DFT results

Crystal & Space group & Case & Theory & Result & experiment \\
\hline
ReAl$_{6}$ & Cmcm & - & DFT (r2SCAN) & volumetric mass density 5.15 g/cm3; signed distance to the hull of all other phases (positive above) 15 meV atom⁻¹; E$_{coh}$ per atom 4.37 eV atom⁻¹; N(E$_{F}$) 0.20 per eV per atom & density 5.1 g/cm³ (X-ray) \\
orthorhombic perovskite calcium zirconate & - & - & r²SCAN, Reuss's bound at 300 K & bulk modulus (Reuss bound) at 300 K calculated with r²SCAN 156.8 GPa & bulk modulus 154 GPa (high-pressure diffraction) \\
pilsenite (Bi$_{4}$Te$_{3}$) & R-3m & - & r²SCAN+rVV10 & bulk modulus B$_{0}$ 36 GPa & - \\
Cu6Sn5 & C2/c & (100) surface & DFT (r2SCAN) & specific surface energy 0.90 J/m² & - \\